Formula & Space group & Method & Remark & Result & measured \\
\hline
tetragonal RbH2PO4 & I-42d & HSEsol & - & calculated band gap 7.33 eV & - \\
hexagonal close-packed Y & - & GGA-PBE & - & bulk modulus 41 GPa & bulk modulus = 41.2 GPa (298 K) \\
RhSn2 & I4/mcm & MS2 & - & volume 19.8 Å³ per atom & volume = 19.37 Å³/atom (diffraction) \\
ThRh3 & Pm-3m & vdW-DF-cx & - & energy of formation -0.69 eV per atom & formation enthalpy = -241 kJ/mol (high-temperature direct synthesis calorimetry) \\
rhombohedral CuCrO2 & R-3m & r²SCAN+rVV10 & the highest of several in any direction; with HSE06's ε∞ & LO phonon at Γ 778 cm⁻¹ & - \\
monoclinic Ni3Sn4 & C2/m & HSE06+D3 & - & volume 16.8 Å³ per atom & volume = 17.86 Å³/atom (diffraction) \\
CeSn3 & Pm-3m & HSE06+D3 & - & volume 25.1 Å³ per atom & volume = 26.14 Å³/atom (diffraction) \\
orthorhombic Sr2Si5N8 & Pmn2_1 & HSE06 & - & calculated least direct gap 4.54 eV & optical gap = 4.4 eV (approximate, reflection spectrum) \\